At the DFT (LDA) level, AuGaMgY in F-43m (uniaxially strained by +1% along [110]) shows a volume of 19.2 Å^3/atom.
At the MACE-MPA-0+D3(BJ) (machine-learned potential) level, RhPI2 in P3m1 shows a volume of 26.0 Å^3/atom.
At the DFT-r2SCAN level, CdCu2S2Se2Sn in C2 (ε_biax = -0.75% in the (001) plane) shows a volume of 22.7 Å^3/atom.
At the DFT-PBEsol level, Y3Ru2Ni in P4/mmm (+1% biaxial strain in the (110) plane) shows a volume of 19.0 Å^3/atom.
At the DFT-PBEsol level, AgBr3 in R-3m shows a volume of 30.1 Å^3/atom.
At the OFR2 level, AlCdGaSe2Te2 in C2 shows a volume of 28.6 Å^3/atom.
According to SCAN+rVV10, Al3AsP2 in I-4m2 has a volume of 21.1 Å^3/atom.
At the rVV10 level, ordered SnS1.5Te0.5 in Pm shows a volume of 26.2 Å^3/atom.
At the N12 level, scheelite-type O4PbW in I4_1/a shows a volume of 14.9 Å^3/atom. Experiment gives it a volume of 14.87 Å³/atom (1 K, diffraction).
At the DFT-HSE06 level, Be4CdS2Se3 in Imm2 shows a volume of 17.8 Å^3/atom.
At the MACE-MPA-0 (machine-learned potential) level, ordered Hg0.25Mg0.75S0.25Te0.75 in Amm2 shows a volume of 32.6 Å^3/atom.
At the DFT-HSE06 level, YTaN2O in Fmm2 shows a volume of 12.3 Å^3/atom.
According to HSE06+D3, Cl6PdS2 in P-1 (at a pressure of 3 GPa) has a volume of 22.5 Å^3/atom.
At the r²SCAN+D3(BJ) level, NbSi2Ta2 in P4/mbm shows a volume of 15.5 Å^3/atom.
At the PET-OMat-S (machine-learned potential) level, Cs2HgI in Cmcm shows a volume of 59.4 Å^3/atom.
According to HISS, CuBi2MnO6 in C2/m (remark: not the ground state) has a volume of 12.0 Å^3/atom.
At the DFT-HSE06 level, CdGe4Te5 in I4/mmm shows a volume of 26.8 Å^3/atom.
At the PET-OMAD-S (machine-learned potential) level, Cu4Hg in I4/m shows a volume of 13.0 Å^3/atom.
At the GFN1-xTB (tight binding) level, CdPb6Se7 in I4/mmm (ε_biax = +1% in the (110) plane) shows a volume of 26.6 Å^3/atom.
At the DFT-PBEsol level, ordered ScNbSn0.25Ge0.75 in I4mm shows a volume of 19.1 Å^3/atom.
According to HISS, ErKTe2 in R-3m has a volume of 35.3 Å^3/atom. When ErKTe2 (R-3m) is measured, the volume is 34.06 Å³/atom (diffraction).
At the DFT-HSE06 level, Cu6S4Se4SnW in Imm2 (ε_biax = +1.6% in the (010) plane) shows a volume of 22.0 Å^3/atom.
According to DFT-PBEsol, face-centered cubic Pd (ε_biax = -1.6% in the (110) plane) has a volume of 14.4 Å^3/atom. In experiments on unstrained Pd (Fm-3m), the volume is 14.71 Å³/atom (diffraction).
At the DFT-PBEsol level, RbVCl6 in R-3 shows a volume of 25.4 Å^3/atom.
At the LDA+U level, NNd3Pb in Pm-3m shows a volume of 23.5 Å^3/atom.
According to rev-vdW-DF2, CaHgI2 in R-3m (ε_biax = +1.5% in the (11-20) plane) has a volume of 43.4 Å^3/atom.
At the r²SCAN+SOC level, Al2Bi4SnZn in I-42m shows a volume of 33.7 Å^3/atom.
At the MACE-MPA-0 (machine-learned potential) level, PtRu4Ti3 in Pmmm shows a volume of 14.6 Å^3/atom.
At the SevenNet-l3i5 (machine-learned potential) level, Mg2GaSi in Amm2 (-0.75% uniaxial strain along [100]) shows a volume of 19.6 Å^3/atom.
According to DFT-r2SCAN, Ge2La2S in R-3m has a volume of 24.8 Å^3/atom.
At the DFT-PBEsol level, CaCl2I2Rb2 in I4/mmm shows a volume of 37.1 Å^3/atom.
According to PET-OMat-S (machine-learned potential), NScZr in P-6m2 has a volume of 16.0 Å^3/atom.